{"compound": "rhombohedral AsAlO₃", "space_group": "R3m, No. 160", "system": "under 4.5 GPa", "method": "DFT (PBE)", "electron effective mass [m_e]": 0.70}
{"compound": "tetragonal ZrSi₄C₅", "space_group": "I4̄, No. 82", "method": "HSE06@PBE", "calculated smallest direct gap [eV]": 2.744}
{"compound": "tetragonal TiIrSi₂", "space_group": "P4/mmm, No. 123", "method": "DFT-LDA", "formation energy [eV/atom]": -0.61}
{"compound": "trigonal AlBNP", "space_group": "P3m1, No. 156", "method": "PW91", "calculated smallest direct gap [eV]": 1.335}
{"compound": "hexagonal Ni₃Cu₃Sn₂", "space_group": "P6̄m2, No. 187", "system": "strained +4.5% in shear between [112̄0] and [11̄00]", "method": "DFT (PBE)", "density of states within about 0.2 eV of the Fermi level [states/eV per atom]": 0.515}
{"compound": "cubic KF", "space_group": "Fm3̄m, No. 225", "expt.": "volume = 19.11 Å³/atom (diffraction)", "method": "DFT (r2SCAN)", "volume [Å³/atom]": 18.8}
{"compound": "delta-MoN", "space_group": "P6₃mc, No. 186", "expt.": "volume = 10.01 Å³/atom (diffraction)", "method": "DFT (r2SCAN)", "volume [Å³/atom]": 10.0}
{"compound": "CuAu-ordered CuInTe₂", "system": "under 2 GPa", "expt.": "CuInTe2 (I-42d) at ambient pressure: bulk modulus = 45.4 GPa", "method": "DFT (PBEsol)", "bulk modulus [GPa]": 61}
{"compound": "tetragonal SrCaNb₂O₆", "space_group": "P4/mmm, No. 123", "method": "DFT (PBEsol)", "formation energy [eV/atom]": -2.89}
{"compound": "TlAlF4", "space_group": "P4/mmm", "system": "+3% uniaxial strain along [001], other dimensions held", "method": "DFT (PBEsol)", "calculated smallest direct gap [eV]": 4.234}
{"compound": "tetragonal YNi₂Si₂", "space_group": "I4/mmm, No. 139", "system": "uniaxial [001] strain of +1%", "expt.": "unstrained YNi2Si2 (I4/mmm): volume = 14.97 Å³/atom (diffraction)", "method": "DFT (PBEsol)", "volume [Å³/atom]": 14.6}
{"compound": "monoclinic Li₂MnFeO₄", "space_group": "P2, No. 3", "system": "biaxially strained by -1% in the (001) plane", "method": "DFT (PBE)", "remark": "doubtful", "lattice constant c [Å]": 4.345, "longest distance from O to its first shell of neighbours [Å]": 2.225}